compound, symmetry, case, experiment, theory, calculated band gap [eV]
SrO2, I4/mmm, -, -, PBE0@PBE, 5.61
Al2PAs, "P3m1, trigonal", -, -, DFT (PBE), 1.64
YB6, "Pm-3m, cubic", -, -, DFT (PBE), 0.00
MgZn4O5, "Imm2, orthorhombic", -, "Mg0.2Zn0.8O (wurtzite, P63mc): band gap 3.58 eV (film, 300 K, UV-Vis transmittance and reflectance)", DFT (r2SCAN), 1.55
Fe5Co3PtNi, "Amm2, orthorhombic", -, -, LDA (VWN), 0.00
wurtzite InN, P63mc, -, "band gap 0.7 eV (300 K, direct)", B3LYP, 1.14
Zn2GaAl3O8, "R-3m, rhombohedral", lattice fixed to that of Zn2InAl3O8, -, DFT (PBEsol), 3.03
Ru3Co5, "Pmm2, orthorhombic", "+3% biaxial strain parallel to (010), zero out-of-plane strain", -, DFT (LDA), 0.00
ZrHf3S8, -, sheet, -, DFT (LDA), 1.09
SrCaFeNbO6, "F-43m, cubic", P = 10 GPa, -, DFT (PBE), 0.00
In3Cu5O4, "Cm, monoclinic", "-3% biaxial strain parallel to (010), zero out-of-plane strain", -, DFT (LDA), 0.00
TaMoCo2, Cmmm, -, -, SCAN, 0.00
antiperovskite Ca3SnO, -, lattice fixed to that of Ca3PbO, -, WC, 0.00
Zn5S4Se, I-4m2, "+2.4% biaxial strain in the (001) plane, other dimensions held", -, HSEsol, 2.75
InGa4P5, "I-4m2, tetragonal", lattice fixed to that of InGa4As5, -, DFT (r2SCAN), 1.01
As2Se3, -, isolated sheet, -, rSCAN, 0.86